First-principles data

GGA-PBEsol run on wurtzite CdS, at 3 GPa finished: electron effective mass m* = 0.12 m_e [measured: CdS (wurtzite, P63mc) at ambient pressure: electron mass = 0.21 m_e (300 K)]
PET-OMat-S (machine-learned potential) run on KLaS2 [R-3m] finished: isotropic average of the lattice thermal conductivity tensor at 300 K = 3.053 W/(m·K), lattice thermal conductivity perpendicular to the c axis at 300 K = 3.774 W/(m·K), phonon thermal conductivity along the c-axis at 300 K = 1.610 W/(m·K), mean phonon thermal conductivity κph at 300 K, excluding phonon-isotope scattering = 3.066 W/(m·K)
GGA-PBE run on B1 ClNa finished: VRH shear modulus G = 14.27 GPa, Hill-averaged Young's modulus = 35.67 GPa, elastic modulus C11 = 48.05 GPa, elastic modulus C12 = 11.64 GPa, elastic modulus C44 = 12.11 GPa, Hill-averaged Poisson ratio = 0.250 [measured: shear modulus = 14.5 GPa (rock salt, 300 K, Hill average of measured single-crystal elastic constants, Brillouin scattering), Young's modulus = 40.1 GPa, C11 = 48.7 GPa (single crystal, 300 K), C12 = 12.8 GPa (cubic, single crystal, 298 K, adiabatic), C44 = 12.8 GPa (cubic, single crystal, 298 K, adiabatic), Poisson's ratio = 0.248 (treated as isotropic solid)]
PET-OMat-S (machine-learned potential) run on tetragonal MgS2SeZn2 [I-4m2, tetragonal] finished: frequency of the lowest Γ-point optical mode (negative values denote imaginary frequencies) = 70.82 cm^-1, isotropic average of the lattice thermal conductivity tensor at 300 K = 11.18 W/(m·K), lattice thermal conductivity perpendicular to the c axis at 300 K = 12.38 W/(m·K), mean phonon thermal conductivity κph at 300 K, excluding phonon-isotope scattering = 11.54 W/(m·K)
PBE+D3(BJ) run on tetragonal AlAs2B [P-4m2, tetragonal], +2% biaxial strain in the (001) plane, other dimensions held finished: orientationally averaged effective hole mass (harmonic average) = 0.211 m_e, strain energy Es = 8.780 meV/atom, mean biaxial stress (tension positive) = 3.719 GPa
r2SCAN+SOC run on WGeC2 [P3m1], on the lattice of WSiC2 finished: electronic density of states near the Fermi level (within about 0.2 eV) = 0.215 states/eV per atom, average vF = 5.672 10⁵ m/s
GGA-PBEsol run on trigonal CaGaGeH [P3m1, trigonal] (remark: without LO-TO splitting) finished: ω_max(Γ) = 1187 cm^-1
GGA-PBEsol run on AlB2-type B2Lu [P6/mmm, hexagonal] finished: cell volume per atom = 11 A^3/atom [measured: volume = 11.26 Å³/atom (diffraction)]
GGA-PBEsol run on tetragonal B2NP [I-42d, tetragonal], +1.5% biaxial strain in the (110) plane finished: cell volume per atom = 9 A^3/atom
PET-OMAD-S (machine-learned potential) run on antiperovskite InNTi3 finished: VRH shear modulus G = 46.26 GPa, Hill-averaged Young's modulus = 125.6 GPa, elastic modulus C11 = 205.8 GPa, elastic modulus C12 = 117.5 GPa, elastic modulus C44 = 47.73 GPa, Hill-averaged Poisson ratio = 0.357
PW91 run on tetragonal AlCuNi [I4mm, tetragonal] finished: electronic density of states near the Fermi level (within about 0.2 eV) = 0.451 states/eV per atom, average vF = 6.593 10⁵ m/s
LDA run on ZnTe [F-43m], +1% biaxial strain in the (001) plane finished: orientationally averaged effective hole mass (harmonic average) = 0.176 m_e, strain energy Es = 1.184 meV/atom, mean biaxial stress (tension positive) = 0.699 GPa [measured: unstrained ZnTe (F-43m): hole mass = 0.6 m_e (300 K)]